First-principles data

CuIn<sub>4</sub>GaO<sub>8</sub> (F-43m) was studied in GGA-PBEsol (remark: doubtful: the average over energy may be far from the value at the Fermi level itself, and can even change the other way), where its density of states within about 0.4 eV of the Fermi energy equals 0.395 states/eV per atom and its spin polarisation in the vicinity of the Fermi level equals -33.28 %. Within HSE12s, MoW<sub>3</sub>Te<sub>8</sub> (Cm) (remark: doubtful: it includes the strain energy of another functional's geometry) is found to have a total energy with respect to the Pm-ordered phase of 0.034 meV/atom. Ba<sub>6</sub>MgLi (I4/mmm) was studied in GGA-PBEsol, where its computed electronic band gap equals 0.00 eV. Within HLE17, Y<sub>2</sub>BiO<sub>2</sub> (I4/mmm) (5 GPa) is found to have a density of states within about 0.2 eV of the Fermi energy of 0.127 states/eV per atom. Within r²SCAN, Cd<sub>4</sub>HgS<sub>2</sub>Te<sub>3</sub> (Cm) is found to have a heat of formation of -0.53 eV/atom. Within GGA-PBEsol, Ni4AuSn (C2/m) is found to have a heat of formation of -0.08 eV/atom. As measured, C7H10O5 (P21) at ambient pressure has a volume of 8.64 Å³/atom (293 K, diffraction). Within rVV10, C<sub>7</sub>H<sub>10</sub>O<sub>5</sub> (P2<sub>1</sub>) (0.5 GPa) is found to have a V/N of 8.4 Å³ per atom. Within SevenNet-l3i5 (machine-learned potential), HgCdSeTe (Pmn2<sub>1</sub>) is found to have a bulk modulus B<sub>0</sub> of 37 GPa. Ag<sub>5</sub>InF<sub>8</sub> (C2/m) was studied in SOGGA (remark: doubtful: it includes the strain energy of another functional's geometry), where its heat of formation equals -1.26 eV/atom. 4H-SiC (P63mc) (started as P63mc) was studied in PET-MAD-S 1.6+D3(BJ) (machine-learned potential), where its relative energy vs. the P3m1 polymorph equals 1.34 meV/atom. Li<sub>4</sub>MnNiGe<sub>2</sub>S<sub>8</sub> (Amm2) was studied in PET-OMat-S (machine-learned potential), where its G<sub>VRH</sub> equals 17.52 GPa, its VRH Young's modulus equals 46.31 GPa, its VRH Poisson's ratio equals 0.321, its aggregate compressional wave velocity V<sub>P</sub> equals 4.877 km s⁻¹, its v<sub>t</sub> (polycrystal) equals 2.502 km s⁻¹ and its Debye temperature Θ<sub>D</sub> from the average sound velocity equals 306.7 K. Within GGA-PBEsol, Ag2HgGeS2Se2 (Fmm2) (remark: without LO-TO splitting) is found to have a highest-frequency Γ mode without LO–TO splitting of 337 1/cm.